Computed values

We ran SevenNet-0 (machine-learned potential) on V4Al23 (space group P6_3/mmc) and found that its atomic volume is 16.1 Å³ per atom.

We ran PET-OMat-S (machine-learned potential) on FeRh2In (space group P4/mmm) and found that its atomic volume is 15.2 Å³ per atom.

We ran MACE-MPA-0 (machine-learned potential) on VFe4AlSi2 (space group R-3m) (R-3m order with 50% unlike pairs) and found that its atomic volume is 10.9 Å³ per atom.

When unstrained Tl3AsSe3 (R3m) is measured, the volume is 28.50 Å³/atom (diffraction). When Tl3AsSe3 (space group R3m) (uniaxial [1-100] strain of +1.5%) is calculated with PET-OMAD-S (machine-learned potential), the atomic volume is 27.9 Å³ per atom.

Experimentally, unstrained CdSe (P63mc) has a volume of 28.05 Å³/atom (diffraction). When sphalerite-type CdSe (uniaxial [111] strain of +1.5%) is calculated with Stillinger-Weber (force field), the atomic volume is 27.9 Å³ per atom.

When RuAg6Pd2 (space group Immm) is calculated with DFT (r2SCAN), the atomic volume is 16.5 Å³ per atom.

We ran mBEEF on CdMg5Te6 (space group P3m1) and found that its atomic volume is 34.0 Å³ per atom.

Measurements on unstrained NiAs (P63/mmc) find a volume of 14.07 Å³/atom (diffraction). We ran revTPSS on niccolite (NiAs) (ε_biax = -1.5% in the (10-10) plane) and found that its atomic volume is 13.7 Å³ per atom.

We ran SevenNet-0 (machine-learned potential) on Ta8Pt (space group I4/mmm) and found that its atomic volume is 17.9 Å³ per atom.

When unstrained AgGaS2 (I-42d) is measured, the volume is 21.15 Å³/atom (diffraction). When chalcopyrite AgGaS2 (ε_biax = -1.6% in the (110) plane) is calculated with hybrid DFT (HSE06), the atomic volume is 21.3 Å³ per atom.

We ran DFT (LDA) on CaAgBi (space group P6_3mc) and found that its atomic volume is 24.8 Å³ per atom.

We ran DFT-PBEsol on In2GaAlSb4 (space group Amm2) and found that its atomic volume is 31.7 Å³ per atom.